trigonal Ge<sub>2</sub>Pb<sub>3</sub>C<sub>3</sub>Sn<sub>2</sub> (space group P3m1, #156)
functional: PBE
density: 7.643 g/cm³
mean distance to the nearest neighbour: 2.362 Å
lattice constant a: 3.545 Å
lattice constant c: 20.77 Å
mean distance from the Pb site to its first shell of neighbours: 2.407 Å

Li3NO4 (space group Pnma)
functional: LDA
volume: 8.5 Å³/atom

trigonal Ga<sub>6</sub>AsN<sub>5</sub> (space group P31m, #157), +2.4% equibiaxial strain in (0001), other strain components zero
functional: PBEsol
energy relative to the unstrained cell: 16.23 meV/atom
mean in-plane stress, positive in tension: 8.096 GPa

orthorhombic Bi<sub>2</sub>PbTiO<sub>6</sub> (space group Pmm2, #25)
functional: MACE-MPA-0 (machine-learned potential)
remark: without LO-TO splitting
highest zone-center phonon: 931 cm-1

trigonal ordered W<sub>0.5</sub>Mo<sub>0.5</sub>SSe (space group P3m1, #156)
functional: LDA
theoretical smallest direct gap: 1.438 eV
experiment: W0.5Mo0.5SSe (alloy, P63/mmc): optical gap 1.74 eV (nanostructure, UV-Vis absorbance)

TiAl2 (space group Cmmm), +2.25% uniaxial strain along [001], other dimensions held
functional: MEAM (force field)
remark: without LO-TO splitting
highest zone-center phonon: 356 cm-1

beta-quartz SiO<sub>2</sub>, external pressure of 4 GPa
functional: PBE
theoretical smallest direct gap: 5.838 eV
experiment: SiO2 (P42/mnm) at ambient pressure: optical gap 8.75 eV (single crystal, 290 K, optical absorption threshold)

orthorhombic Na<sub>2</sub>GeO<sub>3</sub> (space group Cmc2<sub>1</sub>, #36), external pressure of 15 GPa
functional: AM05
volume: 11.7 Å³/atom
experiment: Na2GeO3 (Cmc21) at ambient pressure: volume 13.83 Å³/atom (diffraction)

monoclinic ordered In<sub>0.5</sub>Al<sub>1.5</sub>O<sub>3</sub> (space group Cm, #8)
functional: PBE
theoretical band gap: 3.31 eV

defect chalcopyrite ZnGa<sub>2</sub>S<sub>4</sub>
functional: rev-vdW-DF2
formation energy: -0.84 eV/atom

CdZnS2 (space group R3m), -1.5% biaxial strain in the (10-10) plane
functional: HSE06@PBE
theoretical band gap: 2.39 eV

hexagonal ZrMn<sub>6</sub>Al<sub>3</sub>As<sub>3</sub> (space group P-6m2, #187), +4.5% isotropic strain within the (0001) plane
functional: SCAN
density of states within about 0.4 eV of the Fermi level: 0.451 states/eV per atom
spin polarisation near the Fermi level: -16.47 %
largest spin moment on one atom: 2.552 μB

rhombohedral ordered Sc<sub>0.75</sub>Ga<sub>0.25</sub>N (space group R-3m, #166)
functional: PBEsol
lattice constant a: 3.137 Å
lattice constant c: 60.51 Å
density: 5.035 g/cm³
mean distance to the nearest neighbour: 2.199 Å

monoclinic ZnSiO<sub>3</sub> (space group C2/m, #12), -1.5% [010] uniaxial strain
functional: PW91
energy relative to the unstrained cell: 2.063 meV/atom
uniaxial stress, positive in tension: -4.761 GPa

hexagonal ZnSiN<sub>2</sub> (space group P-6m2, #187)
functional: PBEsol+D3(BJ)
volume: 11.1 Å³/atom

cubic Mg<sub>4</sub>VN<sub>4</sub> (space group P-43m, #215), -1.2% isotropic strain within the (110) plane
functional: optB88-vdW
density of states within about 0.2 eV of the Fermi level: 0.314 states/eV per atom
spin polarisation near the Fermi level: 99.92 %
largest spin moment on one atom: 0.982 μB

VReS4 (space group P-3m1), +1% biaxial strain in the (0001) plane
functional: PBE+D3(BJ)
strain normal to the (0001) plane: -0.500 %

monoclinic ordered W<sub>0.5</sub>Mo<sub>0.5</sub>O<sub>2</sub> (space group Cm, #8)
functional: PBE0@PBE
theoretical smallest direct gap: 2.820 eV

PbCdSe2 (space group Cm)
functional: PBEsol
density: 7.858 g/cm³
mean distance to the nearest neighbour: 2.874 Å
lattice constant a: 21.52 Å
lattice constant b: 4.161 Å
lattice constant c: 7.170 Å
β of the conventional cell: 109.4 °

trigonal ordered Cd<sub>0.5</sub>Hg<sub>0.5</sub>Te (space group P3m1, #156), +1% isotropic strain within the (0001) plane
functional: LDA
volume: 34.2 Å³/atom

trigonal HfTi<sub>2</sub>N<sub>3</sub> (space group P-3m1, #164), -1.5% [0001] uniaxial strain
functional: PBE
volume: 10.3 Å³/atom

Sn2O3 (space group P21/c)
functional: MACE-MPA-0 (machine-learned potential)
volume: 14.6 Å³/atom

tetragonal MnFePtPd (space group P4mm, #99)
functional: MACE-MPA-0 (machine-learned potential)
remark: not the ground state; without LO-TO splitting
highest zone-center phonon: 230 cm-1

orthorhombic SbTaH<sub>8</sub> (space group Pmmm, #47)
functional: LDA
remark: doubtful: it includes the strain energy of another functional's geometry
formation energy: 0.14 eV/atom